Computed values

ordered InP₀.₆As₀.₄ in R3m, No. 160 by GFN1-xTB (tight binding) -> V/N 27.1 Å³/atom
anatase titanium dioxide, (001) biaxial strain, ε = +3% by PBEsol -> V/N 11.6 Å³/atom [experiment: unstrained TiO2 (I41/amd): volume 11.36 Å³/atom (diffraction)]
PtPdSi₂ in Pmn2₁, No. 31, uniaxial [100] strain of -1.2% by SevenNet-0 (machine-learned potential) -> V/N 15.2 Å³/atom
SrAu2S4 in I41/a by PBEsol -> V/N 22.1 Å³/atom
TiS₂ (titanium disulfide) in P-3m1, No. 164 by LDA -> V/N 17.3 Å³/atom [experiment: volume 19.14 Å³/atom (diffraction)]
ordered W₀.₅Mo₀.₅GeSi in P4mm, No. 99, uniaxial [110] strain of +0.5% by PBE -> V/N 14.6 Å³/atom
Pb5C3Ge2 in P3m1 by rev-vdW-DF2 -> V/N 23.4 Å³/atom
orthorhombic tridymite (silica) in C222₁, No. 20 by PBE -> V/N 15.6 Å³/atom [experiment: volume 15.08 Å³/atom (diffraction)]
rock-salt SnSb in Fm-3m, +2.4% biaxial strain in the (001) plane by PBE+D3(BJ) -> V/N 29.4 Å³/atom [experiment: unstrained SnSb (Fm-3m): volume 28.79 Å³/atom (diffraction)]
Y₂C₂N₄O in C2/c, No. 15, (001) biaxial strain, ε = +0.5% by PBE -> V/N 12.1 Å³/atom
Rb₂WF₄Cl₂ in P4/mmm, No. 123 by PBEsol -> V/N 20.3 Å³/atom
ZrSi₃O₈ in C2/m, No. 12 by PBEsol -> V/N 9.0 Å³/atom